{"compound": "Bi1 Ge1 Rb1", "space_group": "#186", "system": "shear strain of +1.8% between the [1-100] and [0001] directions", "method": "r²SCAN", "nearest-neighbor distance averaged over all atoms [Å]": 3.070, "shortest Rb nearest-neighbour distance [Å]": 3.540, "longest Rb–neighbour distance in the first coordination sphere [Å]": 4.314}
{"compound": "ordered Sn0.2Ge0.8Te", "space_group": "#8", "method": "LDA", "directional harmonic mean hole mass ⟨1/mh*⟩⁻¹ [m₀]": 0.069}
{"compound": "lead selenide", "space_group": "#186", "method": "rev-vdW-DF2", "V/N [Å3/atom]": 32.0, "expt.": "PbSe (Fm-3m): volume = 28.67 Å³/atom (298 K, diffraction)"}
{"compound": "Mg2 Pb1 Sr1 Te4", "space_group": "#10", "method": "LDA", "computed Eg^dir [eV]": 1.300}
{"compound": "Br5 Cl1 Rb2 Sn1", "space_group": "#107", "method": "GGA-PBEsol", "E_f [eV per atom]": -1.39}
{"compound": "tantalum disulfide", "space_group": "#166", "system": "uniaxial strain ε = -3% along [11-20]", "method": "BEEF-vdW", "V/N [Å3/atom]": 20.9, "expt.": "unstrained TaS2 (Fmm2): volume = 35.06 Å³/atom (diffraction)"}
{"compound": "Al5 Ni4 Ta1", "space_group": "#123", "method": "rMS-RPBEl", "E_f [eV per atom]": -0.60}
{"compound": "Cr1 Ge1 Rh2", "space_group": "#139", "method": "PBEsol+DMFT", "largest lasting magnetic moment of any d shell in the paramagnetic regime [μ_B]": 2.746, "highest instantaneous on-site magnetic moment of the d electrons [μ_B]": 3.143}